First-principles data

| Formula | Space group | expt. | Theory | Volume per atom [Å³ per atom] |
|---|---|---|---|---|
| HfZr2N4 | Pnma | - | r²SCAN+rVV10 | 11.6 |
| Tb3InS | Pnma | - | r²SCAN+rVV10 | 26.0 |
| MgNiO2 | R-3m | - | r²SCAN+U | 9.2 |
| Sc3PdAl3Si2 | P-62m | - | r²SCAN+rVV10 | 17.0 |
| Li2Ac2Sn3 | Cmcm | - | r²SCAN+rVV10 | 27.8 |
| MgGa2H8 | P-3m1 | - | r²SCAN+rVV10 | 12.0 |
| Cu2In2Se3S | C2 | - | DFT-r2SCAN | 23.7 |
| Nb5Mo5Si6 | Cm | - | DFT-r2SCAN | 15.1 |
| Mg4Hg3CdSi8P16 | I-4 | - | r²SCANh | 20.9 |
| Ca3Ag3Zn2 | Cmcm | - | DFT-r2SCAN | 23.2 |
| kesterite Cu2ZnGeS4 | I-4 | - | r²SCAN+rVV10 | 18.3 |
| Mg2Ir5B2As | P4/mbm | - | DFT-r2SCAN | 13.1 |
| Mg4In5Ga | P-1 | - | DFT-r2SCAN | 22.6 |
| Ca3Au2Bi2 | Immm | - | DFT-r2SCAN | 28.6 |
| Ca3Pt4Cd8 | Fm-3m | volume 20.55 Å³/atom (293 K, diffraction) | DFT-r2SCAN | 20.7 |
| Cu2HgSnTe4 | I-42m | - | DFT-r2SCAN | 30.2 |